At the revPBE level, cobalt monophosphide (Pnma, no. 62) shows a volume of 11.6 A^3/atom. When it is measured, the volume is 11.66 Å³/atom (diffraction).

According to AM05, B2 TiCo (Pm-3m, no. 221) has a volume of 12.6 A^3/atom.

According to rev-vdW-DF2, Er3Al5O12 (Ia-3d) has a volume of 10.8 A^3/atom. Experimentally, Er3Al5O12 (Ia-3d) has a volume of 10.72 Å³/atom (102 K, diffraction).

At the revPBE+D3 level, lead(II) oxide (P4/nmm, no. 129) shows a volume of 19.9 A^3/atom. When PbO (P4/nmm) is measured, the volume is 19.83 Å³/atom (295 K, diffraction).

At the revPBE level, K2Hg3Sn2S8 (Aea2) shows a volume of 32.7 A^3/atom. Experimentally, K2Hg3Sn2S8 (Aea2) has a volume of 27.20 Å³/atom (293 K, diffraction).

According to GGA-PBE, cotunnite-type CaH2 (Pnma) has a volume of 11.8 A^3/atom. As measured, CaH2 (Pnma) has a volume of 12.23 Å³/atom (293 K, diffraction).

At the B3LYP level, Na<sub>3</sub>MoO<sub>4</sub>Cl (P4/nmm, no. 129) shows a volume of 17.0 A^3/atom. As measured, it has a volume of 16.66 Å³/atom (296 K, diffraction).

At the r2SCANh level, Nb<sub>4</sub>AlC<sub>3</sub> (P6<sub>3</sub>/mmc, no. 194) shows a volume of 12.9 A^3/atom.

At the PBE+U level, molybdenum pentafluoride (C2/m, no. 12) (remark: it relaxed far from the starting structure) shows a volume of 19.8 A^3/atom. Measurements on MoF5 (C2/m) find a volume of 14.65 Å³/atom (diffraction).

According to r2SCAN0, A15 niobium-germanium (Pm-3n, no. 223) has a volume of 16.8 A^3/atom. Experiment gives it a volume of 17.25 Å³/atom (diffraction).

According to r2SCAN0, molybdenum antimonide (Im-3m, no. 229) has a volume of 21.6 A^3/atom.

According to r2SCAN+D3, PbCl2-type barium iodide has a volume of 42.1 A^3/atom. Measurements on it find a volume of 42.18 Å³/atom (diffraction).